Calculated properties

compound	symmetry	system	method	remark	result	expt.
ScCdAlO4	R3m	-	HSE06	-	calculated widest DOS gap near the Fermi level E_F 3.699 eV; calculated HOMO-LUMO energy gap ΔE_HL 3.699 eV	-
(110)-oriented orthorhombic ZrTiSi4 surface	F222	4.3 Å film	optB88-vdW	doubtful	work function Φ 3.87 eV	-
(010)-oriented orthorhombic Sr3P4 surface	Fdd2	4.3 Å film	GGA-PBEsol	-	calculated E_g 1.37 eV	-
(11-20)-oriented trigonal MoSiC2 surface	P3m1	6.2 Å film	r²SCAN	-	work function Φ 4.60 eV	-
Ti2WAl9	P4/mmm	Sc substituting for Ti, 1 in 4	PET-OMAD-S (machine-learned potential)	-	substitution energy -0.42 eV	-
(0001)-oriented hexagonal Li2AuP surface	P6_3/mmc	15.6 Å film	GGA-PBEsol	-	density of states within about 0.2 eV of the Fermi energy 0.075 states/eV per atom	-
tetragonal Si2GeSn	P-4m2	tin-site bismuth, under +2% of biaxial strain in the (001) plane, 1 in 8	r²SCAN	doubtful: it includes the strain energy of another functional's geometry	substitution energy 1.23 eV	-
SnGe3	P1	neutral Sn vacancy (next to 1 Ge and 3 Sn), 24-atom cell, Sn-rich	GGA-PBEsol	-	formation energy E_f 0.89 eV	-
(100)-oriented alpha-PbO2-type tin dioxide surface	Pbcn	9.5 Å film	LAK	-	ionization potential 8.33 eV	SnO2 (rutile, P42/mnm): ionisation energy = 8.5 eV
orthorhombic VMnB	Fmmm	-	GGA-PBEsol	-	cell volume per atom 9.3 Å³/atom	-
anti-CdCl2-type cesium oxide	-	-	BLYP	doubtful: it relaxed to a cell whose proportions differ from the given one's by over 8%	E_form -1.28 eV atom⁻¹	formation enthalpy = -346 kJ/mol (hexagonal, 298 K)
orthorhombic InGaAlAs3	Pmm2	-	GGA-PBEsol	-	a-axis lattice constant 4.103 Å; unit-cell edge length b 12.33 Å; c-axis lattice parameter 5.802 Å	-
monoclinic Ti2TaCo3	Cm	tantalum-site niobium (11-fold site), 16.7% Nb	r²SCAN	-	density of states within about 0.4 eV of the Fermi energy 0.888 states/eV per atom	-
(001)-oriented orthorhombic indium surface	Cmce	5.1 Å film	PBE+D3(BJ)	doubtful: it includes the strain energy of another functional's geometry	surface energy per unit area 0.57 J/m²	In (I4/mmm): mean surface energy = 0.63 J/m² (generally measured just below melting point)
(11-20)-oriented 15R-zinc sulfide surface	-	7.6 Å film	HSE06+D4	-	calculated E_g 3.85 eV	bulk ZnS (β, F-43m): band gap = 3.54 eV (300 K)
trigonal HfZr2CN2	P3m1	carbon-site phosphorus, 25% P	rSCAN	-	density of states within about 0.4 eV of the Fermi energy 0.291 states/eV per atom	-
monoclinic Y2Sc2AlGaN6	C2	-	LAK	-	calculated E_g 1.45 eV	-
(11-20)-oriented rhombohedral bismuth antimonide surface	R3m	9.0 Å film	GGA-PBE	-	surface energy per unit area 0.30 J/m²	-
trigonal KNaPb7	P3m1	-	PET-OMAD-S (machine-learned potential)	doubtful: it relaxed to a cell whose proportions differ from the given one's by over 8%	E_form -0.07 eV atom⁻¹	-
monoclinic zinc tungstate	C2/c	atomically thin sheet, 2 layers	LDA	-	E_vac − E_CBM 4.68 eV	-
rhombohedral YScIn2N4	R3m	nitrogen-site oxygen (next to 3 In and 3 Sc), 25% O	GGA-PBEsol	doubtful	total magnetic moment per cell 0.258 μB; highest spin moment of any atom 0.069 μB	-
(010)-oriented orthorhombic titanium orthosilicate surface	Cmmm	12.7 Å film	LDA	-	calculated lowest direct bandgap 0.969 eV	-
(110)-oriented cubic cadmium telluride surface	F-43m	6.9 Å film	HSE06@PBE	-	E_vac − E_CBM 3.40 eV	CdTe (zinc blende, F-43m): electron affinity = 4.28 eV (300 K)
(010)-oriented monoclinic Ge2SSe surface	Cm	9.6 Å film	GGA-PBEsol	-	surface energy per unit area 0.38 J/m²	-
NiCu2Al	F-43m	-	EAM (force field)	-	Voigt–Reuss–Hill shear modulus 28.17 GPa; Young's modulus E in the Hill approximation 77.86 GPa; elastic modulus C11 115.9 GPa; elastic modulus C12 106.7 GPa; elastic modulus C44 73.27 GPa; ν (Hill average) 0.382	-
(11-20)-oriented trigonal SrZnAlSi2 surface	P3m1	6.2 Å film	PBE+D4	-	surface energy per unit area 0.95 J/m²	-
hexagonal TaMo2CrN4	P-6m2	neutral missing tantalum atom, 32-atom cell, from the pure elements	GGA-PBEsol	-	formation energy E_f 3.25 eV	-
(10-10)-oriented rhombohedral HfZrC2 surface	R-3m	3.8 Å film	GGA-PBE	-	E_vac − E_CBM 3.26 eV	-
monoclinic zirconia	-	-	rigid-ion Morse (force field)	-	cell volume per atom 11.8 Å³/atom	volume = 11.72 Å³/atom (diffraction)
Al2PSb	Cm	-	GGA-PBEsol	-	cell volume per atom 24.6 Å³/atom	-
orthorhombic Zn3CdTe2Se2	Cmm2	-	PET-OMAD-S (machine-learned potential)	-	E_form -0.49 eV atom⁻¹	-
orthorhombic ScInN2	Pmmn	-	GGA-PBEsol	-	incompressibility 194 GPa	-